* delafossite ScCuO2 (R-3m), (0001)-plane biaxial strain: +4.5%, cell clamped out of plane: PBEsol+U calculated direct band gap 2.747 eV [lab value: unstrained ScCuO2 (3-layer polytype, R-3m): optical gap 3.88 eV (powder, UV-vis absorption spectra)]
* ZrGe (F-43m): HSE06 hybrid DFT calculated direct band gap 0.561 eV
* ordered Rb0.5K0.5CuC2 (P-4m2): HSE06 hybrid DFT calculated direct band gap 3.283 eV
* ZrSeTe (I212121), -0.5% uniaxial strain along [010]: GW (G₀W₀@HSE06) calculated direct band gap 2.631 eV, median of the optical transition energies 5.067 eV
* AsCl5 (C2/m), pressure: 1.5 GPa: r2SCANh calculated direct band gap 2.276 eV
* BP (P4_2/mnm): DFT-LDA calculated direct band gap 1.273 eV [lab value: BP (F-43m): smallest direct gap 4.25 eV (film, photo- and electroreflectance)]
* CCl3F3Si (C2/m), uniaxially strained by +2.4% along [100], zero transverse strain: SOGGA calculated direct band gap 6.301 eV
* Sr2ZnPBi (Cmc21), at 2 GPa: HSE12 calculated direct band gap 0.564 eV
* CsLiO2 (C2/c): GW (G₀W₀@r2SCAN) (remark: doubtful: the k-points may have missed a band edge, or a crossing of bands) calculated direct band gap 5.098 eV
* ZnS (P3m1), -1% biaxial strain in the (10-10) plane: r2SCAN meta-GGA calculated direct band gap 2.762 eV [lab value: unstrained ZnS (cubic, F-43m): band gap 3.68 eV (298 K)]
* ZrAs2O6F2 (P-3m1), same cell size and shape as ZrP2O6F2: HSE06+D3 calculated direct band gap 6.234 eV
* Hf4SnS5Se5 (P3m1): EV93 calculated direct band gap 1.328 eV
* Mg6TiO8 (Fm-3m): MS1 calculated direct band gap 4.407 eV
* LaBi2O4Cl (P4/mmm), (001)-plane biaxial strain: +1%, cell clamped out of plane: HISS calculated direct band gap 3.163 eV, directionally averaged hole effective mass (harmonic mean) 0.937 m₀, median of the optical transition energies 7.975 eV [lab value: unstrained LaBi2O4Cl (P21/c): band gap 2.79 eV (powder, optical absorption edge)]
* Sn3PtSSe7 (Cm): r2SCAN+SOC calculated direct band gap 0.818 eV
* 3R-AgGaO2, (0001)-plane biaxial strain: +2.25%, cell clamped out of plane: GLLB-SC calculated direct band gap 2.715 eV [lab value: unstrained AgGaO2 (Pna21): band gap 2.2 eV (powder)]
* N2S7 (P-1): SG4 calculated direct band gap 1.831 eV
* LiBiO3 (R3c): RS-DDH calculated direct band gap 1.999 eV [lab value: LiBiO3 (Pccn): optical gap 1.8 eV (diffuse reflectance)]
* C12H6N2O2S2 (P2_1/c), pressure: 4 GPa: rSCAN calculated direct band gap 0.973 eV
* Pb2HgS3 (Immm): HSE06 hybrid DFT calculated direct band gap 1.627 eV
* ordered YGa2Sc0.5Al0.5N4 (Amm2), -2% uniaxial strain parallel to [001]: DD-r2SCANH calculated direct band gap 3.223 eV, median of the optical transition energies 7.660 eV
* Te2I (C2/m), +2.25% shear strain between [001] and [010]: LC-ωPBE calculated direct band gap 5.549 eV
* Cu2SnP2 (I-42d): SOGGA11-X calculated direct band gap 1.038 eV
* Ca4TeSF4 (Cmmm), -1.2% uniaxial strain along [010]: HSE06 hybrid DFT calculated direct band gap 3.641 eV, median of the optical transition energies 6.845 eV
* Ba2ZnUO6 (Fm-3m): HSE06 hybrid DFT calculated direct band gap 3.632 eV
* C14H8Se2 (Pbca), pressure: 1 GPa: HISS calculated direct band gap 3.432 eV, directionally averaged hole effective mass (harmonic mean) 1.280 m₀
* TlNO2 (P3_121), (0001)-plane biaxial strain: +2.4%, cell clamped out of plane: RS-DDH calculated direct band gap 4.137 eV
* RbMgP (P4/nmm): DD-r2SCANH calculated direct band gap 2.865 eV
* ordered Cd0.6Mg0.4Se0.8Te0.2 (R3m): r2SCAN+rVV10 calculated direct band gap 0.740 eV
* WMo2Se6 (P-6m2), (0001)-plane biaxial strain: +3%, cell clamped out of plane: DD-r2SCANH calculated direct band gap 1.562 eV
* Cs2NaRhF6 (Fm-3m): DFT (PBEsol) calculated direct band gap 1.792 eV
* Cd2SiGeP3Bi (P1): HSE06 hybrid DFT calculated direct band gap 1.036 eV